| Formula | Space group | Case | Functional | Remark | Result | measured |
|---|---|---|---|---|---|---|
| MgZnTe2 | Pmn21 | - | r2SCAN+rVV10 and r2SCAN | - | largest shear thickness coupling k2 0.2 %; largest clamped film e31f 0.06 C/m²; largest harvesting figure 0.05 GPa | - |
| Na10Be4Si4O17 | P-43m | - | r²SCAN | signs depend on the cell's orientation | ions' part of the Pockels coefficient (r41) 0.21 pm/V | - |
| La3FeInS7 | P63 | - | r2SCAN and HSE06 | - | largest longitudinal e 1.26 C/m²; largest longitudinal d 29.0 pC/N; largest shear d 30.1 pC/N; size of hydrostatic d 9.8 pC/N; largest longitudinal g 138 mV m/N; largest thickness coupling k2 11.5 % | - |
| SrCa2S3 | Immm | at 300 K | r²SCAN | - | frequency below which heat is carried (50%) 74 cm-1; frequency below which heat is carried (90%) 168 cm-1 | - |
| SrCrF4 | I4/mcm | at 300 K | r2SCAN+U | - | cubic forces at classical thermal displacements percent of harmonic 21; four phonon percent of heat carrying phonons scattering 16; tunnelling percent of conductivity 8 | - |
| 2H-MoSe2 | - | - | r2SCAN+rVV10 | - | rms displacement at 298 K (Mo, c) 0.067 Å; rms displacement at 298 K (Mo, perpendicular to c) 0.067 Å; rms displacement at 298 K (Se, c) 0.071 Å; rms displacement at 298 K (Se, perpendicular to c) 0.076 Å | - |
| marcasite FeS2 | - | at 300 K | r²SCAN | - | lattice thermal conductivity 58 W/(m K); isotopically pure lattice thermal conductivity 64 W/(m K); lattice thermal conductivity in 100 nm grains 35 W/(m K); lattice thermal diffusivity 23 mm²/s; isochoric heat capacity 2.51 MJ/(m³ K); heat capacity weighted anharmonic linewidth percent of frequency 0.16 | FeS2 (Pa-3): thermal conductivity = 48 W/(m K) (300 K, steady-state longitudinal heat flow) |
| NaBa4Ru3O12 | P63mc | at 600 K | r²SCAN | - | frequency below which heat is carried in 100 nm grains (50%) 51 cm-1; frequency below which heat is carried in 100 nm grains (90%) 177 cm-1 | - |
| CaBiO3 | P21/c | - | r²SCAN | - | spontaneous polarisation 0.0 μC/cm² | - |
| Dy2CdGe2 | P4/mbm | hole carriers | r2SCAN + spin-orbit coupling | The undoped crystal's own electrons and holes change the coefficient by 10 μV/K or more up to 10²¹ per cm³ at 300 K, up to 10²¹ at 600 K and up to 10²¹ at 900 K, and the second set's often at heavier doping and lower temperature too. Those values hang on the overlap, and on giving electrons and holes the same relaxation time. r2SCAN can close a real gap. In the DFT code and without spin-orbit coupling, HSE06 gives these bands no gap | Seebeck coefficient at 900 K (doping 1e+18 per cm³) 6 μV/K; Seebeck coefficient at 900 K (doping 1e+19 per cm³) 6 μV/K; Seebeck coefficient at 900 K (doping 1e+20 per cm³) 6 μV/K; Seebeck coefficient at 900 K (doping 1e+21 per cm³) 7 μV/K | - |
| monoclinic Sr2ScSbO6 | - | hole carriers | HSE06 + spin-orbit coupling | - | Seebeck coefficient at 600 K (doping 1e+18 per cm³) 814 μV/K; Seebeck coefficient at 600 K (doping 1e+19 per cm³) 616 μV/K; Seebeck coefficient at 600 K (doping 1e+20 per cm³) 418 μV/K; Seebeck coefficient at 600 K (doping 1e+21 per cm³) 222 μV/K | - |
| MnCr2S4 | C2/m | - | r2SCAN and PBEsol+U | - | static dielectric constant 16.5 | - |